Crystal, Space group, experimental value, Method, Volume [Å³ per atom]
Mg3TiZn8, P3m1, -, r2SCAN meta-GGA, 15.7
BaAu11Ga, C2/m, -, r2SCAN meta-GGA, 19.6
Ca2Ni5Si4, Fmmm, -, r2SCAN meta-GGA, 14.9
Pd12Au3Bi, P4/mmm, -, r2SCAN meta-GGA, 15.9
Ba6SrCa5, Cmmm, -, r2SCAN meta-GGA, 55.9
Ti5Ru6Sn, Immm, -, r2SCAN meta-GGA, 14.7
cubic perovskite cesium manganese chloride, -, CsMnCl3 (R3m): volume 28.11 Å³/atom (diffraction), r²SCAN+U+rVV10, 26.4
Y2ScS3, P-3m1, -, r2SCAN meta-GGA, 19.9
VCoPt6, P4/mmm, -, r2SCAN meta-GGA, 14.6
Sr4Pd3Zn, Pmm2, -, r2SCAN meta-GGA, 28.3
Sc4PdZnGa2, R-3m, -, r2SCAN meta-GGA, 18.4
Sm2Zn(SO4)2(TeO3)2, P-1, -, r2SCAN meta-GGA, 14.1
BaCaAs2O7, P-1, -, r2SCAN meta-GGA, 15.1
La2Ag3Ga5, Ibam, -, r2SCAN meta-GGA, 20.8
Ra2BrCl3, P-4m2, -, r²SCAN+rVV10, 36.2
La5In2Si, Pbam, -, r2SCAN meta-GGA, 31.5